First-principles data

| Compound | Space group | System | Functional | Result | measured |
|---|---|---|---|---|---|
| full-Heusler Ba2AuSb | - | (001)-plane biaxial strain: +3% | M08-HX | theoretical band gap 2.65 eV | - |
| KN3 (potassium azide) | R-3m | - | DD-RSH-CAM | theoretical smallest direct gap 8.348 eV | - |
| Fr2KSbH2F4 | I4/mmm | - | DD-r2SCANH+SOC | theoretical band gap 4.01 eV | - |
| ZnAu2Al | P4/mmm | lattice parameters set to MgAu2Al values | DFT (r2SCAN) | mean distance to the nearest neighbour 2.780 Å; mean distance from the Zn site to its 14 nearest neighbours 2.998 Å | - |
| Zr3Ga5 | Pmmm | - | DFT (r2SCAN) | density 7.173 g/cm³; mean distance to the nearest neighbour 2.827 Å; lattice constant a 3.987 Å; lattice constant b 4.163 Å; lattice constant c 8.680 Å; mean distance from the Zr site to its 12 nearest neighbours 2.961 Å | - |
| BaAgSnSb | Cmcm | - | DFT (PBEsol) | formation energy -0.58 eV/atom | - |
| D0a NbNi3 | - | uniaxial strain ε = +1% along [010] | PET-OMAD-S (machine-learned potential) | volume 12.0 Å³/atom | unstrained NbNi3 (Pmmn): volume 12.32 Å³/atom (diffraction) |
| ScAl3AsS3 | Immm | - | PET-OMAD-S (machine-learned potential) | volume 17.7 Å³/atom | - |